orthorhombic GaSmSb2 [No. 20], compare: mixture; RPBE against the same mixture; energy in RPBE above the mixture of its competing phases 65 meV per atom
orthorhombic CuBi2CsS4 [No. 36]; r2SCAN+rVV10; density 5.96 g/cm³; energy above competing phases 3 meV/atom; cohesive energy 3.46 eV/atom
hexagonal BeGdSi [No. 187]; r²SCAN; largest atomic moment 7.22 μB; magnetisation 1.64 T; size of the spin polarisation at Fermi level 47 %; lead of parallel spins over the best other order 21 meV per magnetic atom
Ca2CoFeO5 [Pmc21]; r²SCAN; net magnetic moment 0.00 μB/atom
triclinic FeNiCs2O4 [No. 2]; r2SCAN+U; volume 17.7 Å³/atom
cubic TiCs2Cl6 [No. 225]; r²SCAN; net magnetic moment 0.00 μB/atom
LiScTiO4 [Pmc21]; r²SCAN; volume 10.8 Å³/atom
Tl2HgSnSe4 [I-42m]; HSEsol; calculated band gap 0.99 eV; vs expt.: band gap 1.26 eV
BaFe2Se2S2 [C2/m]; r²SCAN; formation energy -1.09 eV/atom
orthorhombic Nb2CrO6 [No. 65]; r2SCAN+U; largest atomic moment 2.89 μB; magnetisation 0.00 T; lead of parallel spins over the best other order -205 meV per magnetic atom
CsBaCrF6 [P63mc]; r2SCAN+U; formation energy -3.47 eV/atom
orthorhombic TaOsK2O6 [No. 74]; r2SCAN+rVV10; net magnetic moment 0.00 μB/atom